crystal	space group	case	theory	remark	result	observed
Bi2CdS4	I-42d	-	PET-OMAD-S (machine-learned potential)	-	elastic constant C44 18.16 GPa; Poisson's ratio (Hill average) 0.324; longitudinal speed of sound in a polycrystal 3.543 km/s; transverse speed of sound in a polycrystal 1.810 km/s; elastic Debye temperature 204.5 K	-
lanthanum copper oxyselenide	No. 129	-	AM05	-	electron effective mass 0.62 m_e	-
cupric chloride	-	2D sheet	PBE	doubtful	electron affinity 6.4 eV	-
ordered PbZr₀.₅Ti₀.₅O₃	No. 160	(0001) in-plane biaxial strain of -0.5%	MACE-MPA-0+D3(BJ) (machine-learned potential)	-	energy relative to the unstrained cell 0.589 meV/atom; mean in-plane stress, positive in tension -1.385 GPa	-
ordered CoNiSi₀.₅Ge₁.₅	No. 6	-	PET-OMat-S (machine-learned potential)	without LO-TO splitting	highest zone-center phonon 374 cm-1	-
BaTiS3	R3m	-	PBE	without LO-TO splitting	highest zone-center phonon 334 cm-1	BaTiS3 (hexagonal room-temperature phase, P63cm): highest zone-centre phonon = 385 cm⁻¹ (300 K, polarized Raman)
ordered NiP₀.₅As₀.₅	No. 187	biaxially strained by +3% in the (0001) plane, cell otherwise fixed	PET-OMAD-S (machine-learned potential)	-	energy relative to the unstrained cell 24.11 meV/atom; mean in-plane stress, positive in tension 9.177 GPa	-
Hf₂Ge₂PI	No. 99	-	PBE	-	formation energy -0.5 eV/atom	-